First-principles data

compound & space group & case & method & result & experiment \\
\hline
antifluorite Na2S & Fm-3m & - & PBE & K$_0$ 28 GPa & bulk modulus = 49.4 GPa (antifluorite) \\
tetragonal bismuth oxybromide & - & - & HSE06 & volume per atom 23 Å^3/atom & volume = 20.64 Å³/atom (diffraction) \\
rock salt ytterbium arsenide & - & - & RPBE & isotropic modulus of rigidity 26.0 GPa; isotropic Young's modulus 66.9 GPa; Poisson's ratio of a randomly oriented polycrystal 0.286; elastic tensor component C$_{11}$ 125 GPa; elastic tensor component C$_{12}$ 15.7 GPa; elastic tensor component C$_{13}$ 15.7 GPa & C11 = 250.5 GPa (NaCl structure, single crystal, Brillouin scattering), C12 = 147.8 GPa (NaCl structure, single crystal, Brillouin scattering) \\
NaOsO3 & Pnma & - & MS2 & volume per atom 11 Å^3/atom & - \\
InZr$_2$C MAX phase & P6$_3$/mmc, hexagonal & - & r2SCAN+rVV10 & atomisation energy per atom 6.43 eV per atom & - \\
ilmenite magnesium titanate & - & - & revPBE & isotropic modulus of rigidity 79.6 GPa; isotropic Young's modulus 203 GPa; Poisson's ratio of a randomly oriented polycrystal 0.275; elastic tensor component C$_{11}$ 297 GPa; elastic tensor component C$_{12}$ 123 GPa; elastic tensor component C$_{13}$ 71.7 GPa & - \\
zircon-type holmium orthovanadate & - & - & vdW-DF-cx & formation enthalpy -3.2 eV per atom & - \\
Cs$_2$In$_2$Te$_6$O$_{16}$ & P$\bar{1}$, triclinic & geometry: r2SCAN & HSE06 & theoretical electronic band gap 4.4 eV & - \\
beryl (Be$_3$Al$_2$Si$_6$O$_{18}$) & - & - & PBE0 & ε$_s$ 5 & static permittivity = 6.75 (beryl) \\
GdVO4 & I41/amd & - & PBEsol, Reuss's bound at 300 K, on the crystal relaxed again in that & K$_0$ 126 GPa & bulk modulus = 114.6 GPa (powder, ultrasonic measurements) \\
Ca3Cr2Si3O12 & Ia-3d & - & PBE0 & lattice parameter along the a axis 11.999 angstrom & a = 11.999 Å (garnet, 299 K, X-ray diffraction) \\
zinc manganite (ZnMn$_2$O$_4$) & I4$_1$/amd, tetragonal & - & r2SCAN+D4 & theoretical electronic band gap 1.4 eV & band gap = 1.7 eV (spinel, p-type) \\